Simulation summary

[DFT-PBEsol] PbSe, (110) film, about 9 Å thick, with Mg for the outermost Pb: calculated direct gap Eg,dir = 1.657 eV
[DFT-PBEsol] hexagonal CsLiS (P6₃/mmc, hexagonal): atomic volume = 26.9 Å^3/atom
[DFT-r2SCAN] GeSiO4 (Cmmm), (100) surface, 6.1 Å film: E_surf = 1.08 J m⁻²
[DFT-PBEsol] Hg3S2Te (P3m1), Mn substituting for Hg (next to 3 S and 1 Te), 1 in 12 (remark: doubtful: the moment doesn't fit the electron count, so bands are partly filled on this k-mesh): calculated E_LUMO − E_HOMO = 0.000 eV
[HSE06@PBE] Rb2Se3 (Cmc21), (110) surface, 18.7 Å film: electron affinity χ = 2.93 eV
[RPBE] orthorhombic MnZnPd₂ (Pmmm, orthorhombic): electronic DOS in a window of about ±0.2 eV centered on the Fermi energy = 0.303 states/eV per atom, mean magnitude of the group velocity on the Fermi surface = 6.374 10⁵ m/s, spin polarisation of the electronic states near the Fermi level = -16.14 %, largest local magnetic moment (spin contribution) = 3.921 μ_B
[PBE+D3] rhombohedral ordered Mg₀.₅Zn₀.₅O (R3̄m, rhombohedral), Liᵢ (q = 0), vs. pure elements, 28 atoms/cell (remark: doubtful: it includes the strain energy of another functional's geometry): formation enthalpy = 2.05 eV
[PET-MAD-S 1.6+D3(BJ) (machine-learned potential)] rhombohedral ordered Ga₀.₈Al₀.₂P (R3m, rhombohedral): formation energy = -0.56 eV/atom
[DFT-PBE] monoclinic GaSc₂AlN₄ (Pm, monoclinic): me* = 0.34 m0
[DFT-PBE] tetragonal CrCo (P4/mmm, tetragonal), (1 1 0) slab, thickness t = 5.2 Å (remark: doubtful: it includes the strain energy of another functional's geometry): E_surf = 3.29 J m⁻²
[r²SCAN+D3(BJ)-ATM] monoclinic ordered MgS₀.₇₅Te₀.₂₅ (Pm, monoclinic), Br_Te (site 2 of 2), site fraction 1/4: calculated maximum gap around the Fermi energy = 1.513 eV, calculated E_LUMO − E_HOMO = 0.588 eV
[DFT-PBE] tetragonal HfSiS (P4/nmm, tetragonal): atomic volume = 16.8 Å^3/atom [experiment: volume = 16.52 Å³/atom (diffraction)]
[DFT (LDA)] cobalt, (001)-oriented film, ≈10-Å-thick layer: electronic DOS in a window of about ±0.2 eV centered on the Fermi energy = 1.168 states/eV per atom, spin polarisation of the electronic states near the Fermi level = -75.35 %, largest local magnetic moment (spin contribution) = 1.848 μ_B
[DFT-PBE] rhombohedral magnesium germanium nitride (R3m, rhombohedral), (112̄0) slab, thickness t = 6.4 Å: ionization potential = 5.07 eV
[HSE06+D3(BJ)] ferroelectric lithium tantalate (R3c, rhombohedral), Ti_Ta, site fraction 1/8: calculated maximum gap around the Fermi energy = 4.647 eV, calculated E_LUMO − E_HOMO = 0.000 eV, cell spin magnetic moment = 1 μ_B, largest local magnetic moment (spin contribution) = 0.217 μ_B [experiment: undoped LiTaO3 (R3c): band gap = 4.8 eV]
[PBE0@PBE] monoclinic aluminum monoselenide (C2/m, monoclinic), 2D sheet, thickness of 2 layers: calculated bandgap = 2.85 eV
[DFT-r2SCAN] rhombohedral CdSnSb₂ (R3m, rhombohedral), (112̄0) slab, thickness t = 9.3 Å: ionization potential = 4.72 eV
[DFT-PBEsol] tetragonal indium bismuthide (P4/nmm, tetragonal): length of lattice vector a = 4.873 Å, unit-cell edge length c = 4.910 Å, D_calc = 9.223 g/cc, mean distance to the closest neighbouring atom = 3.103 Å, shortest interatomic distance = 3.103 Å [experiment: a = 4.963, c = 4.846 Å (87 K)]
[DFT-PBE] orthorhombic Ti₂N₂O (Cmc2₁, orthorhombic) (remark: doubtful: it includes the strain energy of another functional's geometry): formation energy = -1.84 eV/atom
[LAK] tetragonal Ba₂SrSn₃O₉ (P4/mmm, tetragonal), Ga_Sn (site 1 of 2), site fraction 1/6: largest local magnetic moment (spin contribution) = 0.146 μ_B
[r²SCAN+rVV10] trigonal YScGaN₃ (P3m1, trigonal), Ca_Sc, site fraction 1/4: substitution energy E_sub = 3.50 eV
[DFT-PBEsol] trigonal WSiC₂ (P3m1, trigonal), C_W (q = 0) (site 2 of 2), -0.5% biaxial strain in the (0001) plane of the ordered structure, 32-atom supercell: avg. 1NN radial relaxation around the defect (+ outward, − inward) = -0.428 Å, greatest distance moved by any host atom = 0.576 Å
[SevenNet-l3i5 (machine-learned potential)] tetragonal tungsten phosphide (I4₁md, tetragonal), (1 1 0) slab, thickness t = 6.8 Å: E_surf = 1.83 J m⁻²
[vdW-DF2] trigonal ordered In₀.₇₅Ga₀.₂₅Se (P3m1, trigonal) (remark: doubtful: the gap is so narrow that the bands may be inverted): me* = 0.06 m0